Calculations on the (11-20) surface plane of Ge1 Se1 Sn2 Te2 (P3m1) (8.5 Å thick film) with r2SCAN meta-GGA yield a mean distance to the nearest neighbour of 2.772 Å, a distance between the film's outermost nuclei of 6.596 Å and a shortest distance between two atoms of 2.601 Å.
With PET-OMat-S (machine-learned potential), we obtain for Al1 Ga2 In2 P5 (Imm2) (remark: without LO-TO splitting) a highest zone-center phonon of 426 cm⁻¹.
With DFT (PBE), we obtain for Al1 Si2 Y2 (Immm) a volume of 20.4 Å³ per atom. Experimentally, Al1 Si2 Y2 (Immm) has a volume of 20.17 Å³/atom (diffraction).
With SevenNet-0 (machine-learned potential), we obtain for Al4 Cu1 Ru1 (P4/nmm) a volume of 16.8 Å³ per atom.
With r2SCAN meta-GGA, we obtain for Ag1 Ge2 Na3 S6 (P1) (remark: doubtful) a hole mass (harmonic mean over directions) of 1.386 m_e.
With HSE06@PBE, we obtain for perovskite KMgF3 (Pm-3m) a calculated widest gap near the Fermi level of 9.501 eV and a calculated gap between filled and empty levels of 9.501 eV.
With DFT (PBEsol), we obtain for the (110) surface plane of Ag1 Pt2 Zn1 (P4/mmm) (8.1 Å thick film) a work function of 5.01 eV.
With PW91, we obtain for the (10-10) surface of CsRbCl2 (P-3m1) (16.0 Å film) an electron affinity of 1.82 eV.
Calculations on the point defect Sn_Al in Al4 Co1 Ni3 (Im-3m) (substituted fraction x = 1/16) with optB88-vdW (remark: doubtful: it includes the strain energy of another functional's geometry) yield a substitution energy of 1.82 eV.
Calculations on the (110) surface plane of fluorite-type PtAl2 (12.5 Å thick film) with DFT (PBEsol) yield a surface energy of 1.52 J/m².
Calculations on the point defect Pb_Al in Al1 Ga1 O3 (P-1) (substituted fraction x = 1/6) with DFT (PBEsol) yield a lattice constant a of 3.045 Å, a lattice constant b of 5.828 Å, a lattice constant c of 6.286 Å, a mean distance from the doped site to its 6 nearest neighbours of 2.287 Å and a change in volume per atom of 5.842 %.
Calculations on In1 N4 Sc2 Y1 (Pmm2) with DFT-LDA yield an electron effective mass of 0.25 electron masses.
Calculations on the point defect F_O in As1 B1 Ba3 O3 (P6_3/mmc) (x_F = 16.7%) with HSE06+D3(BJ)-ATM yield a calculated widest gap near the Fermi level of 2.035 eV and a calculated gap between filled and empty levels of 0.000 eV.
Calculations on a sheet of PtSSe with DFT (PBE) yield a calculated band gap of 1.55 eV.
Calculations on the (001) surface of rock-salt ScC (Fm-3m) (9.3 Å film) with r2SCAN meta-GGA yield a work function of 4.19 eV.
Calculations on InAlPAs (Pmm2) with DFT (PBE) yield a formation energy of -0.38 eV per atom.
With revPBE, we obtain for V2MoWO8 (P1) a magnetic moment of 0.47 μB per atom.
Calculations on the (110) surface plane of rock-salt TaC (Fm-3m) (7.9 Å thick film) with RPBE yield a density of states within about 0.2 eV of the Fermi level of 0.425 states/eV per atom.
Calculations on the (10-10) surface plane of 4H-SiC (P6_3mc) (film thickness: 8.0 Å, termination: H) with revPBE+D3(BJ) yield an ionization energy of 4.94 eV.
Calculations on a neutral Se-on-W antisite (site 4 of 4) in W4Se5Te3 (P3m1) (36-atom cell, from the pure elements) with PBE+D3(BJ) yield a formation energy of 3.49 eV.
Calculations on the (001) surface plane of Pd1 Pt1 Te4 (P2_1/c) (13.3 Å thick film) with r2SCAN meta-GGA (remark: doubtful: it includes the strain energy of another functional's geometry) yield a surface energy of 0.23 J/m².
Calculations on ZrGeSi4N8 (Pm) with GFN1-xTB (tight binding) (remark: doubtful: the cell and its end members may not have kept one structure) yield an energy of mixing from GeSi2N4 and ZrSi2N4 in the P21/m structure of -139.6 meV/atom.
With PET-OMat-S (machine-learned potential), we obtain for Cs2IrCl6 (Fm-3m) a formation energy of -1.42 eV per atom.
Calculations on monoclinic Bi2O3 with DFT (PBEsol) yield a volume of 16.2 Å³ per atom. When Bi2O3 (P21/c) is measured, the volume is 16.47 Å³/atom (diffraction).